First-principles data

Within PET-OMAD-S+D3(BJ) (machine-learned potential), Hf4Se5S3 (Pm) (Pm order with 50% unlike pairs) is found to have a relative energy vs. the Pm ordering with 54% heteroatomic pairs of 0.529 meV/atom.

Within PBEsol+DMFT, V2S3 (R-3c) is found to have a highest long-lived on-site d-electron moment in the paramagnetic (PM) phase of 0.636 Bohr magnetons, a max. instantaneous d moment of 1.943 Bohr magnetons and a mass enhancement m*/m of 1.795.

Experimentally, MoAs2 (C2/m) has a = 9.07, b = 3.3, c = 7.73 Å (powder, X-ray diffraction, on the paper's own axes). Within r²SCAN, molybdenum diarsenide (MoAs2) (C2/m, No. 12) (+2.4% biaxial strain in the (001) plane) is found to have a unit cell dimension a of 9.289 angstrom, a unit-cell edge length b of 3.406 angstrom, a c of 7.681 angstrom, a mass density of 7.758 g/cm3, a mean nearest-neighbor separation of 2.583 angstrom and a minimum first-shell distance around As of 2.502 angstrom.

copper peroxide (CuO2) (Cmcm, No. 63) was studied in LDA (VWN), where its computed band gap equals 0.0 eV.

Within HSE06, LaIrGaSi (Cmcm, No. 63) is found to have an enthalpy of formation of -1.0 eV/atom.

Within HSE06+D3, SeBr3 (Cm, No. 8) (at 2 GPa) is found to have a computed smallest direct gap of 2.285 eV.

KAlSe2 (I4/mcm, No. 140) (+2.4% biaxial strain in the (001) plane) was studied in PBEsol+D3(BJ), where its V/N equals 25 Å^3/atom.

Within rev-vdW-DF2, YLuCl2Br4 (C2, No. 5) is found to have an enthalpy of formation of -2.2 eV/atom.

MoPt7 (P-6m2, No. 187) was studied in EAM (force field), where its elastic tensor component C44 equals 35.46 GPa, its Poisson's ratio (Voigt–Reuss–Hill average) equals 0.400, its isotropic aggregate VP equals 4.028 km s⁻¹, its transverse acoustic velocity vT in polycrystalline form equals 1.647 km s⁻¹ and its ΘD (elastic) equals 223.6 K.

Within LDA, carbon diselenide (CSe2) (R-3c, No. 167) (at 1 GPa) is found to have a computed smallest direct gap of 1.661 eV.

manganese disulfide (MnS2) (P-3m1, No. 164) (+2.4% biaxial strain in the (0001) plane) was studied in MVS, where its total magnetic moment per atom equals 1.0 μB per atom.

Within LDA, Mo6SnSi (P4/mmm, No. 123) is found to have a DOS near EF (about ±0.2 eV) of 0.877 states/eV per atom.

NaF5 (I41/amd) was studied in PBE0-1/3, where its threshold energy for strong absorption (10 per micrometer) equals 3.712 eV, its R(589 nm) equals 19.69 %, its refractive index at a wavelength of 589 nm equals 2.596, its imaginary part of the refractive index at 589 nm equals 0.000, its refractive index at a wavelength of 193 nm equals 0.213 and its imaginary part of the refractive index at 193 nm equals 1.512.

Cu3VSe2Te2 (I-4m2, No. 119) was studied in HSE06, where its V/N equals 25 Å^3/atom.

Within r2SCAN+D3(BJ), HgSbAs (R3m, No. 160) is found to have a DOS near EF (about ±0.2 eV) of 0.167 states/eV per atom and a mean magnitude of the group velocity on the Fermi surface of 5.962 10⁵ m/s.

Within SevenNet-0 (machine-learned potential), Ir2Si (P-62m) is found to have a lowest optical-branch frequency at the BZ center (negative for an imaginary mode) of -93.67 1/cm.